First-principles data

* caesium hexachlorotantalate [R-3, rhombohedral]: WC lowest zone-center optical phonon frequency (negative if imaginary) 30.58 cm^-1
* CH2ClI [Pna2_1, orthorhombic]: PET-MAD-S 1.6+D3(BJ) (machine-learned potential) lowest zone-center optical phonon frequency (negative if imaginary) 10.88 cm^-1
* CFN [P4/nmm, tetragonal]: PET-MAD-S 1.6+D3(BJ) (machine-learned potential) lowest zone-center optical phonon frequency (negative if imaginary) 52.52 cm^-1
* KLuTe2 [R-3m, rhombohedral]: MACE-MPA-0 (machine-learned potential) lowest zone-center optical phonon frequency (negative if imaginary) 77.10 cm^-1
* Sr3PbSn2O9 [P-3m1, trigonal]: MACE-MPA-0 (machine-learned potential) lowest zone-center optical phonon frequency (negative if imaginary) -151.2 cm^-1
* wurtzite aluminum monophosphide [P6_3mc, hexagonal], -2.25% biaxial strain in the (0001) plane: PBEsol lowest zone-center optical phonon frequency (negative if imaginary) 95.38 cm^-1, relative permittivity ε_r (electronic contribution, averaged over directions) 8.445, zero-frequency electronic refractive index (directional average) 2.906, linear birefringence (e-ray index minus o-ray index) 0.092 [experimental value: unstrained AlP (F-43m): electronic permittivity = 7.54; unstrained AlP (zincblende, F-43m): refractive index = 3 (300 K)]
* ZrTa3Ga2 [Fmm2, orthorhombic]: PET-OMAD-S (machine-learned potential) lowest zone-center optical phonon frequency (negative if imaginary) 80.19 cm^-1
* Ag2IrI6 [R-3, rhombohedral]: LDA lowest zone-center optical phonon frequency (negative if imaginary) 40.25 cm^-1
* CaAu4Bi4 [I4/m, tetragonal]: PET-OMat-S (machine-learned potential) lowest zone-center optical phonon frequency (negative if imaginary) 27.03 cm^-1
* Ti3Co13 [P-6m2, hexagonal]: EAM (force field) lowest zone-center optical phonon frequency (negative if imaginary) 87.21 cm^-1
* HgZn2SeTe2 [P3m1, trigonal]: PET-OMat-S (machine-learned potential) lowest zone-center optical phonon frequency (negative if imaginary) 25.04 cm^-1
* V3HfCN3 [P4/mmm, tetragonal]: PET-OMat-S (machine-learned potential) lowest zone-center optical phonon frequency (negative if imaginary) -195.0 cm^-1
* AgInAl5 [P4/mmm]: PBEsol lowest zone-center optical phonon frequency (negative if imaginary) 53.21 cm^-1
* Ba3Zn2Sn4 [C2/m, monoclinic]: SevenNet-l3i5 (machine-learned potential) lowest zone-center optical phonon frequency (negative if imaginary) 18.75 cm^-1
* Co3PtSe4S4 [C2/m, monoclinic]: rVV10 lowest zone-center optical phonon frequency (negative if imaginary) 81.75 cm^-1
* MnNiN2 [I-42d]: PET-OMat-S (machine-learned potential) lowest zone-center optical phonon frequency (negative if imaginary) 79.21 cm^-1
* Co5Ni3Pt2 [Amm2]: EAM (force field) lowest zone-center optical phonon frequency (negative if imaginary) 48.60 cm^-1
* NiGa2 [P4/mmm]: MACE-MPA-0 (machine-learned potential) lowest zone-center optical phonon frequency (negative if imaginary) 79.41 cm^-1
* nickel monoxide [Fm-3m, cubic], +1.6% biaxial strain in the (001) plane: r2SCAN (remark: not the ground state) lowest zone-center optical phonon frequency (negative if imaginary) 210.7 cm^-1
* LaCu2O4 [I4_1/a, tetragonal]: SevenNet-l3i5 (machine-learned potential) lowest zone-center optical phonon frequency (negative if imaginary) 122.0 cm^-1
* Ga2Al4Sb5P [P3m1, trigonal]: PET-OMat-S (machine-learned potential) lowest zone-center optical phonon frequency (negative if imaginary) 30.33 cm^-1
* MnWC2 [P6_3/mmc, hexagonal]: r2SCAN (remark: doubtful: a missing or small moment may come from starting with too little spin, or none) lowest zone-center optical phonon frequency (negative if imaginary) 119.0 cm^-1
* MoNbAs3 [C2/m]: PBEsol lowest zone-center optical phonon frequency (negative if imaginary) 91.48 cm^-1
* W2RuB2 [P4/mbm, tetragonal]: SevenNet-0 (machine-learned potential) lowest zone-center optical phonon frequency (negative if imaginary) 69.77 cm^-1